Calculated properties

Compound, Space group, expt., Functional, Volume [Å³/atom]
C2N2Se, "Pbca, no. 61", "volume 18.94 Å³/atom (200 K, diffraction)", r²SCAN+D3(BJ), 18.2
Sc4RhCo3, P4/mmm, -, MACE-MPA-0 (machine-learned potential), 15.7